Simulation summary

## InAlS2 in C2/c
DFT-HSE06 results
cell volume per atom: 25.8 A^3/atom

## YAg2Al3 in P6/mmm
DFT-HSE06 results
cell volume per atom: 18.8 A^3/atom

## Pt2PdGa in P4/mmm
WC results
cell volume per atom: 14.8 A^3/atom

## ScPdZnSn in F-43m
DFT-PBEsol results
cell volume per atom: 17.4 A^3/atom

## SrLi2 in P6/mmm
DFT (LDA) results
cell volume per atom: 30.6 A^3/atom

## ScHfSbO6 in P312
DFT-r2SCAN results
cell volume per atom: 12.1 A^3/atom

## In2GaAl2As5 in R3m, pressure: 1 GPa
DFT-PBEsol results
cell volume per atom: 24.5 A^3/atom

## Ta4TiCN4 in P3m1
DFT-r2SCAN results
cell volume per atom: 10.7 A^3/atom

## Sc3CuAl3Si2 in P-62m
vdW-DF2 results
cell volume per atom: 17.6 A^3/atom

## SrRuSn3 in I4mm
OFR2 results
cell volume per atom: 25.4 A^3/atom

## Cs2PbBr4 in C2/m, under biaxial strain of -2% in the (010) plane
r2SCAN+rVV10 results
cell volume per atom: 38.0 A^3/atom

## AlBN2 in P-4m2
DFT-r2SCAN results
cell volume per atom: 8.0 A^3/atom

## CuGaSSe in I212121
WC results
cell volume per atom: 20.4 A^3/atom

## Ru4CuAl5 in P-6m2
MS-PBEl results
cell volume per atom: 13.9 A^3/atom

## arsenic selenide (As2Se3) in P-3m1
optB86b-vdW results
cell volume per atom: 23.6 A^3/atom
experimental value: As2Se3 (P21/c): volume 25.62 Å³/atom (diffraction)

## Hf2Ir in P4/mmm
MACE-MPA-0 (machine-learned potential) results
cell volume per atom: 19.0 A^3/atom

## Ba2SrNP in P4/mmm
PET-MAD-S 1.6+D3(BJ) (machine-learned potential) results
cell volume per atom: 28.4 A^3/atom

## SrMoF6 in P312
PBEsol+U results
cell volume per atom: 16.9 A^3/atom

## BaZnAl3 in I-4m2
DFT-HSE06 results
cell volume per atom: 23.2 A^3/atom

## Ti2Ag in I4/mmm, -1% uniaxial deformation along [001]
DFT-PBEsol results
cell volume per atom: 16.6 A^3/atom

## magnesium boron nitride (Mg3BN3) in P4/mmm, pressure: 5 GPa
DFT-r2SCAN results
cell volume per atom: 10.2 A^3/atom
experimental value: Mg3BN3 (P63/mmc) at ambient pressure: volume 12.46 Å³/atom (diffraction)

## TiV3 in Fm-3m
DFT-HSE06 results
cell volume per atom: 13.9 A^3/atom

## In3SbTe2 in Immm, at 1.5 GPa
DFT-PBEsol results
cell volume per atom: 27.7 A^3/atom

## TiAg2In in Fm-3m
DFT-r2SCAN results
cell volume per atom: 17.9 A^3/atom

## Pt2Au3 in R-3m, under biaxial strain of -2% in the (0001) plane
OFR2 results
cell volume per atom: 16.0 A^3/atom

## yttria (Y2O3) in Pbcn
DFT-PBEsol results
cell volume per atom: 13.8 A^3/atom
experimental value: Y2O3 (Ia-3): volume 14.81 Å³/atom (diffraction)

## cubic Laves phase NdPt2
DFT-PBEsol results
remark: doubtful: the cell may not be fully relaxed
cell volume per atom: 18.6 A^3/atom
experimental value: volume 18.98 Å³/atom (diffraction)

## Au4Al3 in I4/mmm
r2SCAN+SOC results
cell volume per atom: 16.3 A^3/atom

## wurtzite AlSb in P63mc
TM results
cell volume per atom: 29.0 A^3/atom
experimental value: AlSb (F-43m): volume 28.86 Å³/atom (diffraction)

## Co5As in Cmmm
DFT-PBEsol results
cell volume per atom: 10.7 A^3/atom

## La4Al4SeS in C2/m
SG4 results
cell volume per atom: 25.1 A^3/atom

## MgTiCuZn in F-43m, at 5 GPa
DFT (LDA) results
cell volume per atom: 13.7 A^3/atom